First-principles data

1. TaSi₂, (0001)-cut slab, thickness ≈ 11 Å, Nb substituted for the outermost Ta: GGA-PBE density of states within about 0.2 eV of the Fermi level 0.722 states/eV per atom
2. MnFeCo (space group I4mm): GGA-PBE density of states within about 0.2 eV of the Fermi level 1.057 states/eV per atom, mean Fermi velocity 2.961 10⁵ m/s, spin polarisation near the Fermi level 40.42 %, largest spin moment on one atom 2.521 μB
3. YMoSe₃ (space group P3m1): rSCAN density of states within about 0.2 eV of the Fermi level 0.452 states/eV per atom, spin polarisation near the Fermi level -28.84 %, largest spin moment on one atom 1.636 μB
4. TiS2 (space group P-3m1), sheet, 4 layers: vdW-DF2 (remark: doubtful: the average over energy may be far from the value at the Fermi level itself, and can even change the other way) density of states within about 0.2 eV of the Fermi level 0.136 states/eV per atom
5. CoAl(11-20) surface (space group P-6m2), 4.1 Å thick film: GGA-PBEsol density of states within about 0.2 eV of the Fermi level 1.300 states/eV per atom, largest spin moment on one atom 1.067 μB
6. body-centered cubic Mo: GGA-PBE density of states within about 0.2 eV of the Fermi level 0.637 states/eV per atom, mean Fermi velocity 7.691 10⁵ m/s
7. SrCu2Ge2 (space group I4/mmm): optB88-vdW density of states within about 0.2 eV of the Fermi level 0.311 states/eV per atom
8. hexagonal NiSe(10-10) surface, 6.3 Å thick film: PW91 density of states within about 0.2 eV of the Fermi level 0.825 states/eV per atom
9. HfTi₂N₃(001) surface (space group Immm), 4.6 Å thick film: GGA-PBEsol density of states within about 0.2 eV of the Fermi level 0.499 states/eV per atom
10. MoSeTe (space group Pnma), ultrathin sheet, 2-layer-thick film: PBE+D3(BJ) (remark: doubtful) density of states within about 0.2 eV of the Fermi level 0.230 states/eV per atom
11. TiAl (space group Pmmm): GGA-PBE density of states within about 0.2 eV of the Fermi level 0.953 states/eV per atom
12. InAs, (001) film, about 14 Å thick: MS2 density of states within about 0.2 eV of the Fermi level 0.614 states/eV per atom
13. FeCoNi(001) surface (space group P2/m), 18.2 Å thick film: vdW-DF density of states within about 0.2 eV of the Fermi level 0.879 states/eV per atom, spin polarisation near the Fermi level -65.93 %, largest spin moment on one atom 2.831 μB
14. Rh(111) surface (space group Fm-3m), 6.6 Å thick film: r²SCAN density of states within about 0.2 eV of the Fermi level 1.590 states/eV per atom
15. CoNiSi₂, (010)-cut slab, ~12 Å thick, indexed on the ordered crystal's axes, outermost Co replaced by Ir: GGA-PBEsol density of states within about 0.2 eV of the Fermi level 0.433 states/eV per atom
16. MoP(11-20) surface (space group P-6m2), 6.4 Å thick film: GGA-PBEsol density of states within about 0.2 eV of the Fermi level 0.752 states/eV per atom
17. WMo₂Ni₂(100) surface (space group C2/m), 15.9 Å thick film: GGA-PBE density of states within about 0.2 eV of the Fermi level 0.871 states/eV per atom
18. In2GaTe4 (space group P3m1), sheet, 2 layers: PBE+rVV10L density of states within about 0.2 eV of the Fermi level 0.484 states/eV per atom
19. CaN₂(100) surface (space group I4/mmm), 7.2 Å thick film: GGA-PBEsol density of states within about 0.2 eV of the Fermi level 0.476 states/eV per atom
20. Ni2Cu3, (001) film, about 13 Å thick ({110} on the underlying cubic axes), with Pt for the outermost Ni: PW91 density of states within about 0.2 eV of the Fermi level 0.879 states/eV per atom
21. NiAuSn₂(11-20) surface (space group P-3m1), 12.5 Å thick film: GGA-PBE density of states within about 0.2 eV of the Fermi level 0.601 states/eV per atom
22. InTe(110) surface (space group Fm-3m), 6.7 Å thick film: GGA-PBE density of states within about 0.2 eV of the Fermi level 0.525 states/eV per atom
23. B20 MnSi: GGA-PBEsol density of states within about 0.2 eV of the Fermi level 0.673 states/eV per atom, spin polarisation near the Fermi level -38.55 %, largest spin moment on one atom 0.924 μB; vs expt.: ordered moment = 0.4 μB (cubic B20, for Mn, 0 K)
24. Pt2GeSi (space group P21/m), (010) surface, 7.4 Å film: GGA-PBE density of states within about 0.2 eV of the Fermi level 0.419 states/eV per atom